With GGA-PBE, we obtain for RuCoNi2Si8 (ruthenium cobalt nickel silicide) (Cmmm) (biaxial ε∥ = +0.75%, (001) plane) a longest distance from Si to its first shell of neighbours of 2.977 Å and a strain normal to the (001) plane of -0.796 %.

Calculations on rock-salt VN (Fm-3m) with GGA-PBE yield a bulk modulus of 316 GPa. In the lab, VN (B1, Fm-3m) shows a bulk modulus of 268 GPa (film on MgO substrate).

With r²SCAN, we obtain for Bi2O2Se (I4/mmm) a calculated band gap of 0.82 eV.

Calculations on GaBP2 (P-4m2) with LDA yield a bulk modulus of 124 GPa.

With rSCAN, we obtain for MnNbO2S2 (Pm) (8 GPa) a net magnetic moment of 0.59 μB/atom.

With GGA-PBEsol, we obtain for rock-salt RbBr (Fm-3m) a volume of 40.1 Å³/atom. Measurements on it find a volume of 40.65 Å³/atom (diffraction).

Calculations on intermetallic MnFeNi2 (Pmmm) (ε_[001] = -1.2%, uniaxial) with GGA-PBE yield a volume of 11.8 Å³/atom.

Calculations on MgLiP (magnesium lithium phosphide) (P-62m) with GGA-PBEsol (remark: doubtful: the gap is so narrow that the bands may be inverted) yield a hole mass (harmonic mean over directions) of 0.321 m_e.

Calculations on InAlO3 (indium aluminum oxide) (R3c) (+2.25% biaxial (0001) strain at constant perpendicular cell length) with GGA-PBEsol yield a lowest optical phonon at the zone centre (negative if imaginary) of 138.3 cm⁻¹.

With GGA-PBE, we obtain for GeC (Pm) a density of states within about 0.2 eV of the Fermi level of 0.232 states/eV per atom.

With MACE-MPA-0 (machine-learned potential), we obtain for InScN2 (indium scandium nitride) (P3m1) (remark: without LO-TO splitting) a highest zone-center phonon frequency of 554 cm-1.

With PET-OMat-S (machine-learned potential), we obtain for ZrV3Si4 (zirconium vanadium silicide) (Pmm2) (remark: doubtful: it relaxed to a cell whose proportions differ from the given one's by over 8%) a formation energy of -0.32 eV/atom.

With GGA-PBE, we obtain for TiMoCoPt (F-43m) (remark: not the ground state) a density of 11.62 g/cm³, a mean distance to the nearest neighbour of 2.643 Å, a lattice constant a of 6.103 Å and a mean distance from the Pt site to its 8 nearest neighbours of 2.643 Å.

With GGA-PBEsol, we obtain for BaSrTi2O6 (barium strontium titanium oxide) (Pm) (+2.4% biaxial (001) strain at constant perpendicular cell length) (remark: doubtful) a hole mass (harmonic mean over directions) of 1.308 m_e.

Calculations on Mn3OF5 (P-1) (biaxial ε∥ = +4.5%, (001) plane) with GGA-PBEsol (remark: not the ground state) yield a volume of 12.7 Å³/atom.

Calculations on a freestanding sheet of HfPt2SSe5 (+1% uniaxial strain along the shortest lattice vector) with GGA-PBE yield an energy relative to the unstrained cell of 0.765 meV/atom and a uniaxial stress, positive in tension of 0.713 N/m.